Compound  Space group  Case  Theory  Remark  Result  experiment
Ti₄NbVSi₄  No. 83  -  LDA  doubtful: it includes the strain energy of another functional's geometry  energy of mixing from Ti2NbSi2 and Ti2VSi2 in the P4/mbm structure 7.197 meV/atom  -
HfCoNiIn  No. 216  -  AM05  doubtful: it includes the strain energy of another functional's geometry  formation energy -0.34 eV/atom  -
Ru₅Rh₇  No. 10  gold at the rhodium position (Au_Rh) (next to 5 Rh and 7 Ru), 1 of 14 replaced  WC  -  density of states within about 0.4 eV of the Fermi level 1.104 states/eV per atom  -
wolframite-type ScTaO₄  -  zinc at the scandium position (Zn_Sc), 1 of 4 replaced  LDA  -  net spin moment of the cell 0.996 μB; largest spin moment on one atom 0.105 μB  -
ordered InP₀.₂₅As₀.₅Sb₀.₂₅  No. 111  neutral vacancy on the phosphorus sublattice (V_P), periodic cell with 32 atoms  HSE06  -  computed widest gap near the Fermi level 0.498 eV; computed gap between filled and empty levels 0.000 eV  -
TiTa₈(100) surface  No. 139  14.7 Å thin film  r²SCAN  -  work function 3.78 eV  -
Ti₃GeC(110) surface  No. 63  6.0 Å thin film  vdW-DF2  doubtful: it includes the strain energy of another functional's geometry  surface energy 1.96 J/m2  -
HfCoGe  No. 62  -  HSE06  -  computed band gap 0.00 eV  -
CoNi2Sn4  R-3m  Mn substituting for Ni, 1 in 8  PBEsol  -  density of states within about 0.4 eV of the Fermi level 0.603 states/eV per atom; spin polarisation near the Fermi level -3.45 %; largest spin moment on one atom 2.495 μB  -
Al8As3Sb5  Pm  P substituting for Sb (site 2 of 4), 1 in 20  HSE06  -  lattice constant a 5.954 Å; lattice constant b 8.435 Å; lattice constant c 8.439 Å; mean distance from the doped site to its 4 nearest neighbours 2.433 Å; change in volume per atom -1.089 %  -
Rh₂Ni(010) surface  No. 59  9.2 Å thin film  HSE03  -  density of states within about 0.2 eV of the Fermi level 0.586 states/eV per atom; spin polarisation near the Fermi level -47.30 %; largest spin moment on one atom 1.393 μB  -
MnAl₁₂  No. 204  antimony at the manganese position (Sb_Mn), 1 of 4 replaced  r²SCAN  -  density of states within about 0.4 eV of the Fermi level 0.373 states/eV per atom  -
wurtzite HgSe  P63mc  -  PET-OMAD-S+D3(BJ) (machine-learned potential)  -  elastic constant C44 9.62 GPa; Poisson's ratio (Hill average) 0.410; longitudinal speed of sound in a polycrystal 2.882 km/s; transverse speed of sound in a polycrystal 1.123 km/s; elastic Debye temperature 125.0 K  HgSe (F-43m): Poisson's ratio = 0.361 (isotropic average of measured elastic constants); HgSe (sphalerite, F-43m): Debye temperature = 153 K (0 K)
AgGaP₂S₆  No. 5  two-dimensional crystal, layer number N = 1  TASK  -  electron effective mass 0.87 m_e  -
K3SeO4F  I4/mcm  Br substituting for F, 1 in 4  SevenNet-0 (machine-learned potential)  -  substitution energy 1.95 eV  -
ferroelectric LiNbO₃  No. 161  selenium at the lithium position (Se_Li), 1 of 8 replaced  PET-OMat-S (machine-learned potential)  -  substitution energy 5.92 eV  -